Calculated properties

We ran OFR2 on TaWRhNi5 in Amm2 and found that its density of states within about 0.2 eV of the Fermi energy is 0.670 states/eV per atom. When BaSrScTiO6 in F-43m, #216 is calculated with r2SCAN meta-GGA, the lattice parameter a is 8.091 Å, the crystal density is 5.189 g/cm^3 and the nearest-neighbor distance averaged over all atoms is 2.152 Å. When MoTiTe4 in P-6m2, #187 is calculated with r²SCAN+rVV10, the average volume per atom is 27 Å3/atom. We ran GGA-PBEsol on Mo4Cu3 in Fmmm (+1.2% uniaxial strain along [001]) and found that its average volume per atom is 14 Å3/atom. When C8H10INO in P-1, #2 is calculated with HSE06+D3, the average volume per atom is 11 Å3/atom. When InScO3 in P63/mmc is calculated with GGA-PBEsol, the Hill shear modulus is 60.84 GPa, the polycrystalline Young's modulus (Hill) is 162.6 GPa, the single-crystal elastic constant C11 is 265.1 GPa, the single-crystal elastic constant C12 is 171.8 GPa and the single-crystal elastic constant C13 is 93.96 GPa. We ran vdW-DF-cx on NaFeF6 in R-3, #148 (remark: doubtful: it includes the strain energy of another functional's geometry) and found that its formation enthalpy is -2.3 eV/atom. When LaZrAs2 in R-3m, #166 is calculated with SevenNet-l3i5 (machine-learned potential), the single-crystal elastic constant C44 is 62.46 GPa, the Poisson's ratio (Voigt–Reuss–Hill average) is 0.301, the v_L (polycrystal) is 4.676 km/s, the transverse elastic wave velocity in the polycrystal is 2.492 km/s and the Debye temperature from elastic wave velocities is 286.3 K. When Sn6CuTe2 in P-62m, #189 is calculated with r²SCAN+SOC (remark: doubtful: it includes the strain energy of another functional's geometry), the formation enthalpy is 0.2 eV/atom. We ran PET-OMAD-S (machine-learned potential) on Ge2Sn2S3Se in R-3m and found that its formation enthalpy is -0.3 eV/atom. In experiments on unstrained Ne (solid, Fm-3m), the band gap is 21.69 eV (0 K). When Ne in Im-3m (+3% biaxial strain in the (001) plane, other dimensions held) is calculated with HSE06+D3, the calculated electronic band gap is 14.6 eV. When CoPt3 in Pmmn, #59 is calculated with OFR2, the calculated electronic band gap is 0.0 eV. When Pd3Se4 in C2/m is calculated with WC, the calculated electronic band gap is 0.0 eV. We ran r2SCAN meta-GGA on NbWRu2Rh2 in Imm2, #44 and found that its average volume per atom is 15 Å3/atom. We ran BEEF-vdW on Zn3Ge in Pmmn, #59 (fixed Cu3Ge cell) and found that its calculated electronic band gap is 0.0 eV. When Sc3BiO7 in Cmcm is calculated with GGA-PBEsol, the formation enthalpy is -2.7 eV/atom. We ran r²SCAN+rVV10 on TiCr2S6 in C2/m, #12 and found that its density of states within about 0.2 eV of the Fermi energy is 0.397 states/eV per atom, its DOS spin polarization near E_F is 52.56 % and its maximum site-projected spin moment is 2.531 μB. We ran OFR2 on CdHfNbC in P2/m and found that its formation enthalpy is -0.5 eV/atom. We ran r2SCAN meta-GGA on Rb2AgNiF6 in Fm-3m, #225 and found that its average volume per atom is 15 Å3/atom. We ran HSE06 hybrid DFT on TmMn2Ge2 in I4/mmm, #139 (biaxially strained by +3% in the (110) plane, cell otherwise fixed) and found that its magnetization M is 1.9 μB/atom. When MnS in P4_2/mnm, #136 (P = 2.5 GPa) is calculated with HSE06 hybrid DFT, the magnetization M is 0.0 μB/atom. We ran rVV10 on HfV2SnS8 in P2/m, #10 and found that its formation enthalpy is -1.0 eV/atom. When Cs2La2OSe3 in P3m1, #156 is calculated with GGA-PBEsol, the average volume per atom is 30 Å3/atom. Measurements on Cu (Fm-3m) find a volume of 11.81 Å³/atom (diffraction). We ran GGA-PBEsol on Cu and found that its average volume per atom is 11 Å3/atom.